crystal  symmetry  case  theory  remark  result  lab value
intermetallic MoRu2Co  P4/mmm  on the lattice of TaRu2Co  DFT-PBEsol  -  average DOS within approximately ±0.2 eV of the Fermi level 0.914 states/eV per atom; average Fermi velocity 3.995 10⁵ m/s; largest local magnetic moment (spin contribution) 0.000 μB; orientationally averaged unscreened plasma frequency 5.952 eV; in-plane Drude plasma frequency 6.115 eV; c-axis Drude plasma frequency 5.610 eV  -
t-NbLaO4  -  -  MACE-MPA-0 (machine-learned potential)  -  cell volume per atom 14.5 Å3/atom  NbLaO4 (C2/c): volume = 13.95 Å³/atom (diffraction)
β-Sn  -  +1.5% uniaxial strain along [100], other dimensions held  SevenNet-l3i5 (machine-learned potential)  without LO-TO splitting  highest Γ-point phonon frequency 101 cm-1  unstrained Sn (β-Sn, I41/amd): highest zone-centre phonon = 132.5 cm⁻¹ (Γ5 mode, neutron scattering)
HgMg3O4 (mercury magnesium oxide)  P-4m2  -  DFT-PBEsol  -  cell volume per atom 13.2 Å3/atom  -